Task: estimate the GGA-PBEsol result for BrCaCl (P2/m) (+1.2% (001) biaxial strain).
Answer: lattice constant a 6.604 Å, lattice constant b 4.273 Å, lattice constant c 6.462 Å, density 2.839 g/cm³, mean distance to the nearest neighbour 2.772 Å and shortest distance from Br to its first shell of neighbours 2.867 Å

Q: What does GGA-PBE give for AsRhV (Pnma)?
A: The lattice constant a is 6.195 Å, the lattice constant b is 3.906 Å and the lattice constant c is 7.302 Å.

Task: estimate the rev-vdW-DF2 result for MoSe<sub>4</sub>W (P-6m2).
Answer: lattice constant a 3.303 Å, lattice constant c 13.06 Å, density 8.013 g/cm³ and mean distance to the nearest neighbour 2.543 Å

Task: estimate the GGA-PBEsol result for YAlGe (Cmcm).
Answer: lattice constant a 4.030 Å, lattice constant b 10.32 Å, lattice constant c 5.728 Å, density 5.259 g/cm³ and mean distance to the nearest neighbour 2.771 Å
When YAlGe (Cmcm) is measured, a = 4.05, b = 10.44, c = 5.765 Å (diffraction, on the paper's own axes).